Computed values

[r2SCAN+rVV10] Sb8Te3 (No. 166), (01-18) surface: surface energy per unit area = 0.47 J/m2
[Boltzmann equation in r2SCAN] Mg4TeSe3 (No. 160): relative coherence contribution to the lattice thermal conductivity at 300 K (BTE, r2SCAN) = 1.00 %, κ_L,max/κ_L,min at 300 K (r2SCAN, BTE) = 1.60, smallest principal value of the lattice thermal conductivity tensor at 300 K from the Boltzmann transport equation with r²SCAN = 9.12 W m-1 K-1, ⟨Γ/ω⟩ (phonon BTE, r2SCAN, 300 K) = 0.80 %, average lattice thermal conductivity at 300 K (r2SCAN) = 12.8 W m-1 K-1
[Boltzmann equation in r2SCAN] ZrGeO4 (I41/a): relative coherence contribution to the lattice thermal conductivity at 300 K (BTE, r2SCAN) = 2.94 %, κ_L,max/κ_L,min at 300 K (r2SCAN, BTE) = 1.59, smallest principal value of the lattice thermal conductivity tensor at 300 K from the Boltzmann transport equation with r²SCAN = 9.52 W m-1 K-1, ⟨Γ/ω⟩ (phonon BTE, r2SCAN, 300 K) = 1.10 %, mean κ_lat at T = 300 K obtained by solving the phonon Boltzmann equation with r2SCAN force constants = 13.25 W m-1 K-1
[HSE06] NiTiWO6 (No. 102), temperature: 300, grain: 50 (remark: without scattering by spins): κ_L along the highest-κ_L direction (BTE, HSE06, 300 K) = 5.37 W m-1 K-1, average isotopically pure lattice thermal conductivity at 300 K (BTE, HSE06) = 4.70 W m-1 K-1, κ_lat (a axis, 300 K, HSE06 BTE) = 4.54 W m-1 K-1, κ_L along b at 300 K (BTE, HSE06) = 4.20 W m-1 K-1, component of the lattice thermal conductivity tensor along c at 300 K (DFT-HSE06, BTE) = 5.34 W m-1 K-1
[r2SCAN] BaMn2P2 (No. 139): mean atomic volume = 21.3 A^3/atom; vs experiment: volume = 21.29 Å³/atom (diffraction)
[AMSET without the carriers' screening of phonons (r2SCAN's bands fitted to HSE06's, with spin-orbit coupling)] Sb2Te3 (Pnma): AMSET-predicted Seebeck coefficient α at n_h = 10¹⁹ cm⁻³ and T = 600 K = 384 μV/K, Fröhlich scattering rate for holes in the pristine material at 600 K = 145.4 per ps, ratio of POP to total scattering rate for holes in the pristine crystal at T = 600 K = 81 %
[strained cells' levels (r2SCAN, without spin-orbit coupling)] CuGaSeS (Cc), temperature: 600, bands: hse06, carriers: electrons, doping: 19: electron DP constant = 6.9 eV
[r2SCAN+U] NiV11O18 (No. 1): ΔH_f = -2.42 eV/atom
[r2SCAN] V6CrSi (No. 200): ΔH_f = -0.24 eV/atom
[r2SCAN] YAl2N3 (No. 36): theoretical minimum direct energy gap = 2.83 eV
[r2SCAN] InTi4N3 (No. 194): net magnetic moment μ = 0.00 Bohr magnetons per atom
[r2SCAN] fluorite-type AuGa2: incompressibility = 88 GPa